DFT results

## LaScB<sub>2</sub>O<sub>6</sub> (space group R-3), uniaxial strain ∥ [11-20]: -0.75%
vdW-DF-C09 results
calculated lowest direct band-gap energy E<sub>dir</sub>: 4.809 eV

## SiC (silicon carbide) (space group P3m1)
PBE results
average electron effective mass: 0.35 m0
experiment: SiC (α, wurtzite, P63mc): electron mass = 0.6 m_e

## CsCl-type PdAl
PBEsol results
mean density of states in a window of roughly ±0.2 eV centred on E<sub>F</sub>: 0.317 states/eV per atom
average v<sub>F</sub>: 10.46 10⁵ m/s

## MgCdSn2O4 (space group Amm2)
MACE-MPA-0 (machine-learned potential) results
remark: doubtful: it relaxed to a cell whose proportions differ from the given one's by over 8%
volume per atom: 17.0 A^3/atom

## InAlO<sub>3</sub> (space group C2/m)
PBEsol results
volume per atom: 10.9 A^3/atom

## Ce<sub>2</sub>TiO<sub>6</sub> (space group P-3m1)
SevenNet-l3i5 (machine-learned potential) results
remark: without LO-TO splitting
highest Γ-point phonon frequency: 602 cm^-1

## WReSe<sub>4</sub> (space group P-6m2)
PBE+D3(BJ) results
a: 3.257 Å
lattice constant c: 12.72 Å
theoretical density: 9.747 g/cm^3
average nearest-neighbor distance: 2.529 Å

## In2SeS (space group P3m1)
HSE06@PBE results
calculated band gap: 1.09 eV

## ZrSiTe (zirconium silicon telluride) (space group P4/nmm), uniaxial strain ∥ [110]: -3%
r²SCAN+rVV10 results
remark: doubtful: it relaxed to a cell whose proportions differ from the given one's by over 8%
volume per atom: 22.3 A^3/atom
experiment: unstrained ZrSiTe (P4/nmm): volume = 21.66 Å³/atom (295 K, diffraction)

## CuTlO<sub>2</sub> (space group R-3m)
PBE results
mean density of states in a window of roughly ±0.2 eV centred on E<sub>F</sub>: 0.559 states/eV per atom
average v<sub>F</sub>: 2.454 10⁵ m/s

## Co<sub>2</sub>PtAl<sub>4</sub> (space group Cm), keeping the Co<sub>2</sub>NiAl<sub>4</sub> lattice
r2SCAN results
average nearest-neighbor distance: 2.415 Å
mean Pt-site bond distance (CN = 14): 2.695 Å

## Ga<sub>3</sub>PAs<sub>2</sub> (space group P3m1)
GFN1-xTB (tight binding) results
VRH shear modulus G: 30.52 GPa
E<sub>VRH</sub>: 78.40 GPa
elastic stiffness constant C<sub>11</sub>: 106.1 GPa
elastic stiffness constant C<sub>12</sub>: 43.90 GPa
elastic stiffness constant C<sub>13</sub>: 33.47 GPa
elastic stiffness constant C<sub>33</sub>: 111.5 GPa

## Pt4SSe4Te3 (space group P3m1)
LDA+SOC results
calculated band gap: 0.00 eV

## NbTiSi4 (space group C2/m), +0.75% biaxial strain in the (001) plane
r2SCAN results
a: 13.91 Å
b: 3.556 Å
lattice constant c: 7.141 Å
theoretical density: 4.761 g/cm^3
average nearest-neighbor distance: 2.495 Å
shortest Si–neighbor distance in the first coordination shell: 2.353 Å

## VPtNi (space group C2/c), (001)-plane biaxial strain: +2.4%
SevenNet-0 (machine-learned potential) results
volume per atom: 13.4 A^3/atom

## Ni<sub>3</sub>Ag<sub>3</sub>Al<sub>2</sub> (space group Pmm2)
PBE results
a: 4.344 Å
b: 5.522 Å
lattice constant c: 4.735 Å
theoretical density: 8.095 g/cm^3
average nearest-neighbor distance: 2.638 Å
shortest Ni–neighbor distance in the first coordination shell: 2.561 Å